{"compound": "FeNiO2", "space_group": "No. 123", "system": "ε_biax = -0.75% in the (001) plane", "method": "DFT (PBEsol)", "density of states within about 0.2 eV of the Fermi level [states/eV per atom]": 1.008, "mean Fermi velocity [10⁵ m/s]": 1.884, "spin polarisation near the Fermi level [%]": -56.76, "largest spin moment on one atom [μB]": 3.730, "energy relative to the unstrained cell [meV/atom]": 0.711, "mean in-plane stress, positive in tension [GPa]": -1.466}
{"compound": "diamond-cubic Ge", "space_group": "Fd-3m", "method": "GFN1-xTB (tight binding)", "volume [Å³/atom]": 24.4, "measured": "volume 22.64 Å³/atom (298 K, diffraction)"}
{"compound": "OPb3Si", "space_group": "No. 221", "method": "DFT (LDA)", "remark": "doubtful", "density of states within about 0.2 eV of the Fermi level [states/eV per atom]": 0.241}
{"compound": "N8Si3Zr3", "space_group": "No. 146", "method": "MACE-MPA-0 (machine-learned potential)", "formation energy [eV/atom]": -1.06}
{"compound": "Al2LaO6Y", "space_group": "No. 155", "method": "MACE-MPA-0 (machine-learned potential)", "lowest optical phonon at the zone centre (negative if imaginary) [cm⁻¹]": -76.42}
{"compound": "Al8P7As", "space_group": "Cm", "system": "-1% biaxial strain in the (010) plane", "method": "DFT (PBEsol)", "longest distance from Al to its first shell of neighbours [Å]": 2.581, "strain normal to the (010) plane [%]": 0.648}
{"compound": "Ga3O4", "space_group": "Fd-3m", "system": "+1.6% uniaxial strain along [001]", "method": "DFT (PBE)", "density of states within about 0.4 eV of the Fermi level [states/eV per atom]": 0.205, "energy relative to the unstrained cell [meV/atom]": 1.057, "uniaxial stress, positive in tension [GPa]": 1.858}
{"compound": "Co5Fe2Ni", "space_group": "No. 123", "method": "DFT (LDA)", "density of states within about 0.2 eV of the Fermi level [states/eV per atom]": 1.299, "spin polarisation near the Fermi level [%]": -41.33, "largest spin moment on one atom [μB]": 2.235}
{"compound": "Y2NP", "space_group": "R-3m", "system": "+1.6% uniaxial strain along [1-100]", "method": "DFT (PBEsol)", "mean transverse strain [%]": -0.432}
{"compound": "Ti3VO8", "space_group": "C222", "system": "-1% uniaxial strain along [100]", "method": "PET-OMat-S (machine-learned potential)", "volume [Å³/atom]": 11.7}
{"compound": "HfSSe", "system": "two-dimensional crystal", "method": "DFT (LDA)", "remark": "doubtful", "electron affinity [eV]": 5.24}
{"compound": "C3NNb4", "space_group": "No. 221", "method": "DFT (LDA)", "formation energy [eV/atom]": -0.90}
{"compound": "BiSbTe3", "space_group": "No. 160", "method": "hybrid DFT (HSE06)", "calculated smallest direct gap [eV]": 0.323}
{"compound": "CdO2Zn", "space_group": "No. 156", "system": "ε_biax = -1.5% in the (0001) plane", "method": "DFT (PBE)", "volume [Å³/atom]": 14.2}
{"compound": "Ti2N2S", "space_group": "Cmc21", "method": "DFT (PBEsol)", "volume [Å³/atom]": 17.7}
{"compound": "NSc", "space_group": "No. 186", "system": "lattice parameters set to InN values", "method": "DFT (PBEsol)", "elastic constant C33 [GPa]": 127.7, "elastic constant C44 [GPa]": 58.62, "Poisson's ratio (Hill average)": 0.277, "longitudinal speed of sound in a polycrystal [km/s]": 7.316, "transverse speed of sound in a polycrystal [km/s]": 4.065, "elastic Debye temperature [K]": 540.9, "measured": "unstrained NSc (Fm-3m): Debye temperature 721 K"}
{"compound": "AgLiS", "space_group": "Cmcm", "system": "+2% biaxial strain in the (010) plane, other dimensions held", "method": "mBJ", "calculated smallest direct gap [eV]": 2.766}
{"compound": "Br2CuO2Sr2", "space_group": "No. 139", "method": "DFT (LDA)", "remark": "doubtful: it includes the strain energy of another functional's geometry", "formation energy [eV/atom]": -2.40}
{"compound": "O8SiV3", "space_group": "No. 23", "method": "DFT (r2SCAN)", "largest spin moment on one atom [μB]": 1.220}
{"compound": "HfO9Pb3Zr2", "space_group": "No. 65", "method": "MACE-MPA-0 (machine-learned potential)", "lowest optical phonon at the zone centre (negative if imaginary) [cm⁻¹]": -124.2}
{"compound": "EuLaO8P2", "space_group": "No. 119", "system": "biaxially strained by +2% in the (110) plane, cell otherwise fixed", "method": "DFT (PBEsol)", "mean distance to the nearest neighbour [Å]": 1.708, "shortest distance from O to its first shell of neighbours [Å]": 1.557, "longest distance from O to its first shell of neighbours [Å]": 1.560}
{"compound": "CdCu3Mg2Sb4", "space_group": "No. 111", "system": "at 6 gigapascals", "method": "DFT (PBEsol)", "lattice constant a [Å]": 5.806, "lattice constant c [Å]": 6.552, "density [g/cm³]": 6.306, "mean distance to the nearest neighbour [Å]": 2.602, "shortest distance from Sb to its first shell of neighbours [Å]": 2.509, "longest distance from Sb to its first shell of neighbours [Å]": 2.819}
{"compound": "MoS4V", "space_group": "No. 187", "method": "DFT (LDA)", "density of states within about 0.2 eV of the Fermi level [states/eV per atom]": 0.510, "largest spin moment on one atom [μB]": 0.001}
{"compound": "STeZn2", "space_group": "No. 160", "system": "+1.5% uniaxial strain parallel to [0001]", "method": "MACE-MPA-0 (machine-learned potential)", "lowest optical phonon at the zone centre (negative if imaginary) [cm⁻¹]": 52.43}
{"compound": "SiZr", "space_group": "No. 65", "method": "DFT (r2SCAN)", "density [g/cm³]": 5.418, "mean distance to the nearest neighbour [Å]": 2.729, "lattice constant a [Å]": 3.920, "lattice constant b [Å]": 4.914, "lattice constant c [Å]": 3.797, "mean distance from the Zr site to its 12 nearest neighbours [Å]": 2.992, "measured": "SiZr (B27 orthorhombic, Pnma): density 5.56 g/cm³"}
{"compound": "HgIn2Se4", "space_group": "I-4", "system": "+1.5% biaxial strain in the (001) plane", "method": "DFT (PBE)", "hole mass (harmonic mean over directions) [m_e]": 0.227, "energy relative to the unstrained cell [meV/atom]": 1.249, "mean in-plane stress, positive in tension [GPa]": 0.445}
{"compound": "HfO6Sr2Ti", "space_group": "No. 123", "method": "DFT (PBE)", "mean electron effective mass [m_e]": 0.69}
{"compound": "Ba2Cl2CoO6Se2", "space_group": "No. 58", "system": "-1% uniaxial strain parallel to [010]", "method": "DFT (PBEsol)", "longest distance from Co to its first shell of neighbours [Å]": 2.034, "mean transverse strain [%]": 0.333}
{"compound": "antiperovskite NTi3Tl", "method": "DFT (PBE)", "formation energy [eV/atom]": -0.76}
{"compound": "Bi2Te", "space_group": "No. 129", "system": "at 0.5 gigapascals", "method": "DFT (LDA)", "density of states within about 0.2 eV of the Fermi level [states/eV per atom]": 0.592}
{"compound": "MoSeTe", "space_group": "No. 187", "system": "ε_biax = -2.25% in the (0001) plane", "method": "SevenNet-0+D3(BJ) (machine-learned potential)", "remark": "without LO-TO splitting", "highest zone-center phonon frequency [cm-1]": 348}
{"compound": "InAl2N3", "space_group": "P3m1", "system": "-3% biaxial strain in the (0001) plane", "method": "DFT (LDA)", "volume [Å³/atom]": 11.3}